Computed values

Q: What does PET-MAD-S 1.6 (machine-learned potential) give for Cs₂PbSnCl₆ in Fm3̄m, cubic?
A: The atomic volume is 35.5 Å³/atom.

Task: estimate the DFT (r2SCAN) result for cesium magnesium bromide in R3̄m, rhombohedral.
Answer: atomic volume 32.5 Å³/atom

Q: What does DFT (PBE) give for Mg6SiSn2 in Immm?
A: The atomic volume is 24.6 Å³/atom.

Task: estimate the DFT (PBE) result for CuAu-ordered Ga2SbAs in P-4m2.
Answer: atomic volume 26.8 Å³/atom

Q: What does PBEsol+D3(BJ) give for NaCl-type sodium bromide?
A: The atomic volume is 24.5 Å³/atom.
Experimentally, it has a volume of 26.64 Å³/atom (diffraction).

Q: What does DFT (PBEsol) give for Li₂La₂Ge₃ in Cmcm, orthorhombic?
A: The atomic volume is 21.0 Å³/atom.
Measurements on it find a volume of 21.55 Å³/atom (200 K, diffraction).

Q: What does DFT (PBE) give for Ga₅AlSb₃P₃ in Cm, monoclinic?
A: The atomic volume is 25.0 Å³/atom.

Q: What does DFT (PBE) give for layered perovskite Sr2MoO4 in I4/mmm?
A: The atomic volume is 14.3 Å³/atom.

Q: What does PET-OMat-S (machine-learned potential) give for lithium indium telluride in P3m1, trigonal?
A: The atomic volume is 34.1 Å³/atom.

Q: What does DFT (r2SCAN) give for indium(I) chloride in Cmcm, orthorhombic?
A: The atomic volume is 29.5 Å³/atom.
As measured, InCl (P213) has a volume of 29.56 Å³/atom (diffraction).

Q: What does PET-MAD-S 1.6 (machine-learned potential) give for Cd₂Hg₆SeSTe₆ in R3m, rhombohedral?
A: The atomic volume is 33.4 Å³/atom.

Task: estimate the DFT (PBEsol) result for LiAgS in P42/mmc.
Answer: atomic volume 17.4 Å³/atom

Task: estimate the SevenNet-l3i5 (machine-learned potential) result for V₄Fe₄Bi₃As in P4̄3m, cubic.
Answer: atomic volume 16.6 Å³/atom

Q: What does PBE+D3 give for ordered Sn₀.₂₅Si₀.₇₅O₂ in P2, monoclinic?
A: The atomic volume is 8.9 Å³/atom.

Q: What does AM05 give for aluminum nitride in F4̄3m, cubic?
A: The atomic volume is 10.5 Å³/atom.
In the lab, AlN (P63mc) shows a volume of 10.43 Å³/atom (diffraction).

Task: estimate the SevenNet-l3i5 (machine-learned potential) result for TlAsCl₄ in Cmmm, orthorhombic.
Answer: atomic volume 32.5 Å³/atom

Task: estimate the MACE-MPA-0 (machine-learned potential) result for AlGa2B3N3P3 in P31m.
Answer: atomic volume 12.1 Å³/atom

Task: estimate the PET-OMAD-S (machine-learned potential) result for ordered ReSi₀.₅Ge₀.₅ in P2₁, monoclinic.
Answer: atomic volume 14.0 Å³/atom

Task: estimate the DFT (PBEsol) result for TiNbSi₄ in F222, orthorhombic.
Answer: atomic volume 14.1 Å³/atom

Q: What does MACE-MPA-0+D3(BJ) (machine-learned potential) give for ordered MoS₁.₅Se₀.₅ in P2₁/m, monoclinic?
A: The atomic volume is 18.3 Å³/atom.

Task: estimate the DFT-LDA result for AlB₂N₃ in Amm2, orthorhombic.
Answer: atomic volume 9.5 Å³/atom

Q: What does DFT (PBE) give for Hf₃W₃Bi₂ in R32, rhombohedral?
A: The atomic volume is 19.9 Å³/atom.

Task: estimate the PBE+D3(BJ) result for antimony(III) oxide in P2₁/c, monoclinic.
Answer: atomic volume 17.3 Å³/atom
In experiments on Sb2O3 (Fd-3m), the volume is 17.17 Å³/atom (diffraction).

Task: estimate the DFT-LDA result for Co2NiRuSi8 in I4/mmm.
Answer: atomic volume 13.0 Å³/atom